DFT results

DFT (PBEsol) gives SnGeSi2O8 (Cmm2, #35) (-0.8% biaxial strain parallel to (100)) a mean atomic volume of 9 Å^3/atom. DFT (LDA) gives ordered Mg0.5Zn0.5O (P3m1, #156) (+1.5% biaxial strain parallel to (0001), zero out-of-plane strain) a mean distance to the closest neighbouring atom of 1.972 angstrom, a minimum first-shell distance around Zn of 1.973 angstrom and a first-shell Zn bond distance (max.) of 1.980 angstrom. DFT (PBE) predicts that Sc4GeO8 (C2/m, #12) has an effective mass of electrons of 0.76 mₑ. DFT (PBEsol) gives ZrSi3C2Ge2 (P3m1) (at 15 GPa) a density of states within about 0.2 eV of the Fermi energy of 0.308 states/eV per atom. DFT (PBE) predicts that Ca2OsH6 (Fm-3m, #225) (+1% biaxial strain parallel to (110)) has a lowest zone-center optical phonon frequency (negative if imaginary) of 152.8 cm^-1. DFT (PBE) predicts that LuCrSn4 (Cmmm) has a length of lattice vector a of 4.449 angstrom, a cell length b of 29.39 angstrom and a lattice constant c of 4.493 angstrom. Experimentally, unstrained SiC (27-layer polytype, R3m) has a volume of 10.34 Å³/atom (diffraction). PET-MAD-S 1.6 (machine-learned potential) predicts that rock salt SiC (Fm-3m, #225) (+1% biaxial strain parallel to (001)) has a mean atomic volume of 8 Å^3/atom. DFT (PBEsol) predicts that WVN2 (Pmm2, #25) (remark: without LO-TO splitting) has a top zone-centre optical mode of 651 cm^-1. Experimentally, ZrO2 (P21/c) has a volume of 11.72 Å³/atom (diffraction). rigid-ion Morse (force field) predicts that baddeleyite (ZrO2) has a mean atomic volume of 12 Å^3/atom. DFT (r2SCAN) predicts that ε-TiH2 (I4/mmm) (+1.6% biaxial strain in the (001) plane) has a lowest zone-center optical phonon frequency (negative if imaginary) of 1045 cm^-1. MACE-MPA-0 (machine-learned potential) gives Chevrel-phase NaMo6Se8 (+3% biaxial strain parallel to (10-10)) an elastic strain energy of 7.842 meV per atom and an average in-plane stress (σ_xx + σ_yy)/2 (tensile > 0) of 1.832 GPa. DFT (PBE) predicts that HfZr4C2N3 (R-3m, #166) has a formation energy of -1.5 eV/atom. GFN1-xTB (tight binding) gives ordered Ge0.25Si0.75 (C2, #5) (-1.5% biaxial strain parallel to (001)) a mean atomic volume of 23 Å^3/atom. DFT (PBEsol) predicts that ordered Mg0.5Cd0.5O (P4/mmm, #123) has a crystallographic density D_x of 6.082 g/cc, a mean distance to the closest neighbouring atom of 2.258 angstrom, a length of lattice vector a of 3.193 angstrom, a lattice constant c of 4.517 angstrom and a Mg-site bond length averaged over the 6 nearest neighbours of 2.258 angstrom. DFT (r2SCAN) gives RuNiSi4 (R-3m, #166) (under 6 GPa) a density of states within about 0.2 eV of the Fermi energy of 0.296 states/eV per atom. PBE+D3(BJ) predicts that NbBiI (P3m1, #156) has a density of states within about 0.2 eV of the Fermi energy of 1.054 states/eV per atom and a mean Fermi speed of 2.797 10⁵ m/s. DFT (r2SCAN) predicts that ordered Ge0.75Sn0.25 (P21/m, #11) has a mean atomic volume of 26 Å^3/atom. PBE+U gives CdMnS2 (Cm, #8) (under uniaxial strain of +2.4% in the [100] direction) an effective mass of electrons of 0.20 mₑ. DFT (PBE) gives Y2NbTe2S (P-3m1, #164) a formation energy of -1.0 eV/atom. PBE+D3(BJ) gives BiSb3S2Te4 (R3m) (-2.4% biaxial strain in the (001) plane) an elastic strain energy of 8.403 meV per atom and an average in-plane stress (σ_xx + σ_yy)/2 (tensile > 0) of -1.998 GPa. WC predicts that CaIn2Si2 (P4mm) (+2% biaxial strain in the (001) plane) has a density of states within about 0.2 eV of the Fermi energy of 0.219 states/eV per atom. HSEsol predicts that CdSnO2 (P4/nmm) has a calculated minimum vertical band gap of 1.932 eV. DFT (PBE) gives TiRuO4 (P-421m, #113) (under uniaxial strain of -0.5% in the [001] direction) a calculated bandgap of 0.0 eV. DFT (PBE) predicts that Zr2PtNiSn2 (R3m, #160) (under uniaxial strain of -3% in the [1-100] direction) has a lattice constant c of 21.97 angstrom, a crystallographic density D_x of 9.111 g/cc, a mean distance to the closest neighbouring atom of 2.655 angstrom, a minimum first-shell distance around Ni of 2.639 angstrom, a first-shell Ni bond distance (max.) of 2.713 angstrom and an average lateral strain of 0.891 %. In the lab, SMoO6 (C2/c) shows a volume of 14.02 Å³/atom (diffraction). CHGNet 0.3.0 (machine-learned potential) predicts that SMoO6 (P4212, #90) has a mean atomic volume of 15 Å^3/atom. PBEsol+SOC gives HgZrNSb (P3m1) (remark: doubtful) a density of states within about 0.2 eV of the Fermi energy of 0.197 states/eV per atom. DFT (r2SCAN) gives Sc2YAlAs4 (Pmmm, #47) (under 5 GPa) a density of states within about 0.2 eV of the Fermi energy of 0.087 states/eV per atom. DFT (PBEsol) gives FeNiB (Ima2, #46) (under 16 GPa) a mean atomic volume of 8 Å^3/atom. rev-vdW-DF2 predicts that AlB3N4 (Pmm2, #25) has a calculated minimum vertical band gap of 2.592 eV. r2SCAN+rVV10 predicts that GeYGa3Te7 (P3m1, #156) has a crystallographic density D_x of 6.131 g/cc, a mean distance to the closest neighbouring atom of 2.830 angstrom, a length of lattice vector a of 4.100 angstrom, a lattice constant c of 23.51 angstrom and an Y-site bond length averaged over the 6 nearest neighbours of 3.048 angstrom. Experiment gives In0.5Ga1.5O3 (alloy, monoclinic beta-Ga2O3 type (dominant), C2/m) a band gap of 4.55 eV (film). DFT (r2SCAN) predicts that ordered In0.5Ga1.5O3 (Cm, #8) has a calculated bandgap of 2.3 eV. DFT (PBEsol) gives K2SnCl6 (Fm-3m, #225) (under 1 GPa) a calculated minimum vertical band gap of 2.230 eV.